| formula | symmetry | case | observed | functional | cell volume per atom [Å^3/atom] |
|---|---|---|---|---|---|
| chalcopyrite AgInSe2 | I-42d | - | volume 27.27 Å³/atom (diffraction) | r2SCAN+D4 | 27.8 |
| Ce2O2S | P-3m1 | - | - | LDA+U | 18.3 |
| KInC2O6 | R-3 | -0.8% biaxial strain in the (0001) plane | - | TM | 13.1 |
| Bi2SrS4 | R-3m | - | - | rVV10 | 27.1 |